Calculated properties

With DFT (r2SCAN), we obtain for MgCd3Se4 (P-43m) a density of 4.990 g/cm3, an average nearest-neighbor distance ⟨d<sub>NN</sub>⟩ of 2.607 Å, an a-axis lattice constant of 6.086 Å and a mean interatomic distance between selenium and its 4 nearest neighbouring atoms of 2.636 Å. With AM05+SOC, we obtain for Hf<sub>2</sub>NbPt (Fm-3m) a mean density of states in a window of roughly ±0.2 eV centred on E<sub>F</sub> of 1.111 states/eV per atom. Calculations on Ba<sub>2</sub>Ni<sub>3</sub>Ga (Pmm2) with DFT-PBEsol yield a Debye temperature Θ<sub>D</sub> from the average sound velocity of 212.9 K. With HISS, we obtain for TlPbI3 (R-3) an atomic volume of 47.3 Å^3/atom. In the lab, TlPbI3 (Cmcm) shows a volume of 40.81 Å³/atom (diffraction). Calculations on Lu<sub>6</sub>TeO<sub>12</sub> (R-3) with SevenNet-l3i5 (machine-learned potential) yield a lowest optical phonon frequency at Γ (imaginary shown as negative) of 84.32 cm⁻¹. Calculations on BaPdBi<sub>2</sub> (Cmcm) with optB88-vdW yield a mean density of states in a window of roughly ±0.2 eV centred on E<sub>F</sub> of 0.329 states/eV per atom. Calculations on MgScCu<sub>4</sub> (F-43m) with DFT (LDA) yield an atomic volume of 13.5 Å^3/atom. Calculations on Zr<sub>2</sub>PtAl<sub>3</sub> (Cmmm) with DFT (LDA) yield a mean density of states in a window of roughly ±0.2 eV centred on E<sub>F</sub> of 0.614 states/eV per atom.